Simulation summary

## Si₂H₄O₂SSe in Pc, at 2 GPa
r2SCAN+D3(BJ) results
mean atomic volume: 13 Å^3/atom

## Au₂AgSn₄ in R3̄m, at 1.5 GPa
PBEsol results
mean atomic volume: 23 Å^3/atom

## Mg2Cd5STe6 in Cm
r2SCAN results
mean atomic volume: 33 Å^3/atom

## La₂Al₂Pb₃Ge in P3m1, +0.8% uniaxial strain along [11-20]
PET-OMAD-S (machine-learned potential) results
mean atomic volume: 28 Å^3/atom

## AuAg2Te2 in C2/m
PET-OMat-S (machine-learned potential) results
mean atomic volume: 25 Å^3/atom

## Mo₃WSe₈ in Cm
rev-vdW-DF2 results
mean atomic volume: 21 Å^3/atom

## C6H12S2 in P-1, at 1.5 GPa
rVV10 results
mean atomic volume: 9 Å^3/atom

## In₄GeP₂Te in I4̄2m
PET-OMAD-S+D3(BJ) (machine-learned potential) results
mean atomic volume: 28 Å^3/atom

## BaCuAg₂In in I4mm, +1.5% uniaxial strain along [001]
PBEsol results
mean atomic volume: 24 Å^3/atom

## MoAu₅ in P6̄2m
PBEsol results
mean atomic volume: 17 Å^3/atom

## MnFe₅CoNi in Immm, -1.5% biaxial strain in the (001) plane
MEAM (force field) results
mean atomic volume: 12 Å^3/atom

## BaSr₃Hf₄O₁₂ in Amm2
MACE-MPA-0 (machine-learned potential) results
mean atomic volume: 14 Å^3/atom

## ZnCu₇ in Fm3̄m
r2SCAN results
mean atomic volume: 12 Å^3/atom

## CaTiRhP₂ in I4̄m2
PBEsol results
mean atomic volume: 17 Å^3/atom

## La2Si2O7 in C2/m
r2SCAN results
mean atomic volume: 15 Å^3/atom
lab value: La2Si2O7 (P-1): volume 13.17 Å³/atom (diffraction)

## NaBaAgHfS₄ in P4̄2₁m
PBEsol results
mean atomic volume: 25 Å^3/atom

## D022 NbPd₃ in I4/mmm, at 4 GPa
PBEsol results
mean atomic volume: 15 Å^3/atom
lab value: NbPd3 (I4/mmm) at ambient pressure: volume 14.90 Å³/atom (diffraction)

## Pt₅PbP in P4/mmm, +1.2% biaxial strain in the (110) plane
PET-OMat-S (machine-learned potential) results
mean atomic volume: 17 Å^3/atom

## Os₂Fe₄GaSn in Amm2, -1.2% biaxial strain in the (010) plane
PBEsol results
mean atomic volume: 13 Å^3/atom

## Ru2NiCuAl2 in P4mm, at 20 GPa
PBEsol results
mean atomic volume: 12 Å^3/atom

## Co4Al2Si3Ge in Cm, at 10 GPa
r2SCAN results
mean atomic volume: 12 Å^3/atom

## MnPtCo3Ni3 in Amm2
SevenNet-l3i5 (machine-learned potential) results
mean atomic volume: 12 Å^3/atom

## Fe₈PtNi in P3m1
r2SCAN results
mean atomic volume: 13 Å^3/atom

## Lu₂AsTe in P3̄m1
PET-OMAD-S (machine-learned potential) results
mean atomic volume: 25 Å^3/atom